| Compound | Space group | Case | Theory | Remark | Result | lab value |
|---|---|---|---|---|---|---|
| high quartz (SiO2) | - | - | PET-OMat-S (machine-learned potential) | - | V/N 14.0 Å3/atom | volume 13.23 Å³/atom (diffraction) |
| YLuO3 | P3m1 | under biaxial strain of +3% in the (0001) plane | HSE06@PBE | - | theoretical bandgap 5.68 eV | - |
| HfSnS4 | P2/m | - | SCAN | doubtful: the gap is so narrow that the bands may be crossed or inverted | theoretical minimum direct band gap 0.959 eV | - |
| Cu6CSe | P-6m2 | pressurized to 12 GPa | AM05 | - | D(E) averaged from about 0.2 eV below to about 0.2 eV above EF 0.197 states/eV per atom | - |
| rock-salt HfC | Fm-3m | - | SCAN | - | D(E) averaged from about 0.2 eV below to about 0.2 eV above EF 0.124 states/eV per atom; isotropically averaged Drude plasma energy 3.646 eV; product of resistivity and electron mean free path, averaged over directions 27.85 10⁻¹⁶ Ω m² | - |
| Sc2InGaS6 | R3 | - | SevenNet-0 (machine-learned potential) | - | frequency of the lowest Γ-point optical mode (negative values denote imaginary frequencies) 74.15 1/cm | - |
| Sc2CoHfGe3 | Pnma | - | GGA-PBE | - | net magnetic moment μ 0.00 Bohr magnetons per atom | - |
| GaTaAs2I2 | Pm | at 1 GPa | PBE+D3(BJ) | - | V/N 24.9 Å3/atom | - |
| CsAu3O2 | P-3m1 | under biaxial strain of -0.75% in the (10-10) plane | PET-MAD-S 1.6 (machine-learned potential) | doubtful: it relaxed to a cell whose proportions differ from the given one's by over 8% | V/N 25.0 Å3/atom | - |
| AlB5N6 | R32 | under biaxial strain of +1% in the (0001) plane | GFN1-xTB (tight binding) | - | electron band mass 1.25 mₑ | - |
| ScCo4Si2 | P42/mnm | - | GGA-PBE | - | net magnetic moment μ 0.00 Bohr magnetons per atom | - |
| LiZnPS4 | I-4 | biaxially strained by -4.5% in the (001) plane, cell otherwise fixed | PBE0@PBE | - | theoretical bandgap 4.40 eV | unstrained LiZnPS4 (I-4): optical gap 3.38 eV (at an unstated temperature) |
| In5Ga3Se8 | P3m1 | - | rev-vdW-DF2 | - | V/N 27.9 Å3/atom | - |
| B2NP | P-4m2 | - | GGA-PBEsol | - | electron band mass 0.26 mₑ | - |
| NdAu2Ge2 | I4/mmm | - | GGA-PBEsol | - | V/N 20.0 Å3/atom | - |
| Fe4Co3Pt | Cmmm | - | GGA-PBEsol | - | net magnetic moment μ 2.14 Bohr magnetons per atom | - |
| ZrO2 | P42/nmc | - | GGA-PBE | doubtful: it includes the strain energy of another functional's geometry | ΔHf -3.39 eV atom⁻¹ | ZrO2 (phase not stated): formation enthalpy -1097 kJ/mol (298 K) |
| HfZrGe2O8 | Pm | - | GGA-PBE | - | V/N 11.3 Å3/atom | - |
| Sn2Ge3S2Te3 | Cm | ε_[010] = -2.4%, uniaxial | LDA | - | V/N 24.8 Å3/atom | - |
| TiSnSe4 | P2/m | - | LDA | - | total DOS at the Fermi energy 0.293 states/eV per atom | - |
| cubic CaZrO3 | Pm-3m | at 1.5 GPa | rigid-ion Morse (force field) | - | frequency of the lowest Γ-point optical mode (negative values denote imaginary frequencies) -90.17 1/cm | - |
| cubic spinel CdIn2O4 | - | under biaxial strain of +2.4% in the (001) plane | PET-MAD-S 1.6 (machine-learned potential) | - | strain energy 6.024 meV/atom; average in-plane stress (tensile positive) 2.843 GPa | - |
| YCrAsS | P4/nmm | - | PET-OMat-S (machine-learned potential) | doubtful: it relaxed to a cell whose proportions differ from the given one's by over 8% | V/N 21.0 Å3/atom | - |
| PtZrSnSe6 | - | isolated sheet | r2SCAN+SOC | - | EA 5.05 eV | - |